Computed values

We ran DFT-PBEsol on Ir$_{2}$CeB$_{2}$C [No. 139] and found that its V/N is 12.5 Å3/atom. In the lab, it shows a volume of 12.79 Å³/atom (diffraction).

When neutral v$_\text{Hf}$ in Pt$_{2}$HfMgSb$_{2}$ [No. 43] (24-atom cell, chemical potentials of the pure elements) is calculated with rev-vdW-DF2 (remark: doubtful: it includes the strain energy of another functional's geometry), the ΔE$_{f}$ is 2.97 eV.

We ran r2SCAN+D3(BJ) on the InHf$_{5}$ (10-10) surface [No. 189] (14.1 Å thick film) (remark: doubtful: it includes the strain energy of another functional's geometry) and found that its surface formation energy is 2.50 J/m2.

We ran DFT-PBEsol on a neutral Sr vacancy (8-fold site) in Sr2AlGeAs [P-1] (30-atom cell, from the pure elements) and found that its ΔE$_{f}$ is 3.30 eV.